Computed values

At the HISS level, BiCdO2Cl in P21/m (using the r2SCAN-rVV10 relaxed structure) shows a calculated VBM–CBM gap of 4.73 eV.
At the r2SCAN+U level, CaFeSi2O6 in C2/c shows an elastic stiffness constant C33 of 264 GPa, an elastic stiffness constant C44 of 67.8 GPa and an elastic stiffness constant C66 of 25.9 GPa.
According to revTPSS, FeB-type titanium monoboride has a unit-cell edge length a of 6.070 angstrom, a lattice parameter b of 3.040 angstrom and a cell length c of 4.535 angstrom. Experimentally, TiB (Pnma) has a = 6.12, b = 3.06, c = 4.56 Å (diffraction, on the paper's own axes).
According to DFT (r2SCAN), K3SmGa3B12S12I in P6322 has a unit-cell edge length a of 12.941 angstrom and a cell length c of 9.318 angstrom. Experimentally, it has a = 12.921, c = 9.318 Å (293 K, diffraction).
According to vdW-DF-cx, C11b tungsten disilicide has a B_0 of 228 GPa. Experimentally, it has a bulk modulus of 222 GPa.
According to r2SCAN+D3, C15 CaAl2 in Fd-3m has a G (polycrystalline average) of 48.0 GPa, a polycrystalline Young's modulus E of 115 GPa, an effective isotropic Poisson ratio of 0.197, an elastic stiffness constant C11 of 129 GPa, an elastic stiffness constant C12 of 30.5 GPa and an elastic stiffness constant C13 of 30.5 GPa. As measured, it has a Young's modulus of 85.5 GPa (nanoindentation) and a C11 of 97 GPa.
At the hybrid DFT (HSE06) level, EuCdGeSe4 in Ama2 shows a calculated smallest direct band-gap energy E_g,dir of 1.88 eV. Measurements on it find a band gap of 2.25 eV (orthorhombic).
At the DFT (r2SCAN) level, CsCl-type ScPt shows an E_form of -1.32 eV/atom. When ScPt (Pm-3m) is measured, the formation enthalpy is -209.6 kJ/mol.
At the vdW-DF2 level, Ca4Al6WO16 in I-43m shows an elastic stiffness constant C33 of 106 GPa, an elastic stiffness constant C44 of 51.7 GPa and an elastic stiffness constant C66 of 51.7 GPa.
At the vdW-DF3-opt2 level, NaCl-type ytterbium monoselenide shows a G (polycrystalline average) of 42.9 GPa, a polycrystalline Young's modulus E of 103 GPa, an effective isotropic Poisson ratio of 0.201, an elastic stiffness constant C11 of 155 GPa, an elastic stiffness constant C12 of 8.8 GPa and an elastic stiffness constant C13 of 8.8 GPa.
At the MS2 level, alpha-germanium monosulfide shows a unit-cell edge length a of 10.452 angstrom, a lattice parameter b of 3.622 angstrom and a cell length c of 4.351 angstrom. Experimentally, it has a = 10.47, b = 3.64, c = 4.3 Å (295 K, on the paper's own axes).
At the DFT (r2SCAN) level, C40 tantalum disilicide in P6422 shows a total magnetic moment per atom of 0.00 μ_B/atom.
According to hybrid DFT (HSE06), europium(II,III) sulfide in I-43d has a unit-cell edge length a of 8.566 angstrom. As measured, Eu3S4 (I-43d) has a = 8.537 Å (Th3P4 type).
According to LC-ωPBE, vanadium(III) oxychloride in Pmmn (r2SCAN+U+rVV10 relaxed structure) has a calculated smallest direct band-gap energy E_g,dir of 8.98 eV. Experiment gives it a band gap of 2.0 eV.
According to r2SCAN+D4, RbPb2Cl5 in P21/c has a V/N of 28.2 Å^3/atom.
According to r2SCAN0, Tl3PS4 in Pnma has a calculated VBM–CBM gap of 3.78 eV. In the lab, it shows a band gap of 2.0 eV (from S K emission and absorption edges, error 0.2 eV, X-ray emission and absorption).